First-principles data

dhcp Fe (P63/mmc) by r2SCAN+rVV10 (remark: doubtful) → average volume per atom 10 Å^3/atom; vs expt.: Fe (Im-3m): volume = 11.77 Å³/atom (300 K, diffraction)
rutile tin dioxide (P42/mnm), [001] axis strained uniaxially by -3% by GGA-PBEsol → average volume per atom 12 Å^3/atom; vs expt.: unstrained SnO2 (P42/mnm): volume = 11.91 Å³/atom (diffraction)
Zr6NiTe2 (P-62m), (10-10) in-plane biaxial strain of -2.4% by LDA → average volume per atom 20 Å^3/atom
Ga3N2Sb (P3m1) by SevenNet-0 (machine-learned potential) → average volume per atom 17 Å^3/atom
HfWZr2Si4 (Pm), -2% uniaxial strain along [010] by GGA-PBEsol → average volume per atom 16 Å^3/atom
Hg8S5Se3 (P3m1), [0001] axis strained uniaxially by -0.8% by Stillinger-Weber (force field) → average volume per atom 26 Å^3/atom
tin (Sn) (P63/mmc) by vdW-DF-cx → average volume per atom 36 Å^3/atom; vs expt.: Sn (I41/amd): volume = 27.06 Å³/atom (298 K, diffraction)
Ba2TiSnO6 (P4/mmm), (001) in-plane biaxial strain of +2.4% by rigid-ion Morse (force field) → average volume per atom 14 Å^3/atom
Cd3Se2Te (P-3m1) by PET-OMat-S (machine-learned potential) → average volume per atom 25 Å^3/atom
6H-ZnS (P63mc), -4.5% biaxial strain in the (0001) plane by GGA-PBE → average volume per atom 19 Å^3/atom; vs expt.: unstrained ZnS (8-layer polytype, P63mc): volume = 19.71 Å³/atom (diffraction)
rhombohedral Sb (R-3m), +2.4% uniaxial strain along [0001] by GGA-PBE → average volume per atom 32 Å^3/atom; vs expt.: unstrained Sb (R-3m): volume = 30.21 Å³/atom (299 K, diffraction)
HfO2 (Pca21) by PBE+D3(BJ) → average volume per atom 11 Å^3/atom; vs expt.: HfO2 (P21/c): volume = 11.53 Å³/atom (diffraction)